{"compound": "caesium hexachlorogermanate", "space_group": "Fm-3m, no. 225", "system": "-2.25% biaxial strain in the (001) plane, other dimensions held", "method": "PBE0@PBE", "calculated band gap [eV]": 4.14}
{"compound": "ordered Ge0.625Si0.375", "space_group": "P3m1, no. 156", "method": "HSEsol", "calculated band gap [eV]": 0.67}
{"compound": "ordered Sn0.75Ge0.75Si1.5N4", "space_group": "P1, no. 1", "method": "HSE06@PBE", "calculated band gap [eV]": 4.04}
{"compound": "Mg4CdZnO6", "space_group": "P2/m, no. 10", "system": "at 16 GPa", "method": "PBEsol+D3", "calculated band gap [eV]": 2.89}
{"compound": "ordered Mg0.4Zn0.6O", "space_group": "R3m, no. 160", "system": "at 8 GPa", "lab value": "Mg0.4Zn0.6O (alloy, wurtzite, P63mc): optical gap = 4.35 eV (film, 298 K, approximate, excitonic absorption edge, barrier layers, optical transmittance)", "method": "DFT-PBE", "calculated band gap [eV]": 1.42}
{"compound": "Al8P7As", "space_group": "Cm", "system": "+1% biaxial strain in the (010) plane", "method": "HSE06@PBE", "calculated band gap [eV]": 1.16}
{"compound": "α-Na2MgPb", "lab value": "band gap = 0 eV (metallic, no gap)", "method": "DFT-HSE06", "calculated band gap [eV]": 0.00}
{"compound": "Ti2PtPdSi4", "space_group": "Pm, no. 6", "system": "at 10 GPa", "method": "DFT-r2SCAN", "calculated band gap [eV]": 0.00}
{"compound": "GeSi3C3Sn", "space_group": "Cm, no. 8", "system": "+0.5% biaxial strain in the (100) plane", "method": "PBE+D3(BJ)", "calculated band gap [eV]": 0.00}
{"compound": "ordered AlP0.8As0.2", "space_group": "Imm2, no. 44", "system": "-3% uniaxial strain along [100], other dimensions held", "method": "HSE06@PBE", "calculated band gap [eV]": 1.82}
{"compound": "Li2Co3BiO8", "space_group": "R-3m, no. 166", "method": "DFT-PBEsol", "remark": "doubtful", "calculated band gap [eV]": 0.53}
{"compound": "SbB2N3", "space_group": "P63/mmc, no. 194", "method": "DFT-PBEsol", "calculated band gap [eV]": 0.00}
{"compound": "InGa5Sc2N8", "space_group": "P-42m", "system": "+2% uniaxial strain along [001]", "method": "PBE0+D3(BJ)", "calculated band gap [eV]": 3.88}
{"compound": "PdNiGe2", "space_group": "Pmn21, no. 31", "system": "+1% uniaxial strain along [100]", "method": "DFT-r2SCAN", "calculated band gap [eV]": 0.00}
{"compound": "ordered PbZr0.5Ti0.5O3", "space_group": "Fm-3m, no. 225", "method": "PBE0", "calculated band gap [eV]": 4.53}
{"compound": "Au2MgGeS4", "space_group": "I-42m, no. 121", "method": "DFT-PBEsol", "calculated band gap [eV]": 0.00}
{"compound": "ordered Sb2Se1.5Te1.5", "space_group": "Pmn21, no. 31", "lab value": "Sb2Se1.5Te1.5 (alloy): optical gap = 0.09 eV (optical properties)", "method": "HSE06@PBE", "remark": "doubtful: the k-points may have missed a band edge, or a crossing of bands", "calculated band gap [eV]": 0.63}
{"compound": "WSnS3Se", "space_group": "P3m1, no. 156", "system": "+2% biaxial strain in the (0001) plane", "method": "PBE+D3(BJ)", "calculated band gap [eV]": 0.00}
{"compound": "LaY", "space_group": "P63/mmc", "system": "at 4 GPa", "lab value": "LaY (phase not stated) at ambient pressure: band gap = 0 eV (a metal, no gap)", "method": "DFT (LDA)", "calculated band gap [eV]": 0.00}
{"compound": "KCuH3", "space_group": "I4/mcm", "system": "-2.4% uniaxial strain along [110]", "method": "DFT-HSE06", "remark": "doubtful: the step to a band edge, which was taken from another method's bands, may not hold here", "calculated band gap [eV]": 0.00}
{"compound": "zirconium disulphide", "system": "freestanding sheet, +4% uniaxial strain along a shortest lattice vector, other dimensions held", "method": "DFT-PBE", "calculated band gap [eV]": 1.29}
{"compound": "ordered ZnS0.5Te0.5", "space_group": "P3m1, no. 156", "lab value": "ZnS0.5Te0.5 (alloy): band gap = 2.36 eV", "method": "HSE06@PBE", "calculated band gap [eV]": 1.10}
{"compound": "HfPt2SSe5", "system": "freestanding sheet, -2% uniaxial strain along a shortest lattice vector", "method": "HSE06@PBE", "calculated band gap [eV]": 1.30}
{"compound": "SnSSe", "space_group": "C2/m, no. 12", "lab value": "SnSSe (alloy, P-3m1): band gap = 1.59 eV (nanostructure, diffuse reflectance)", "method": "PBEsol+D3", "calculated band gap [eV]": 0.63}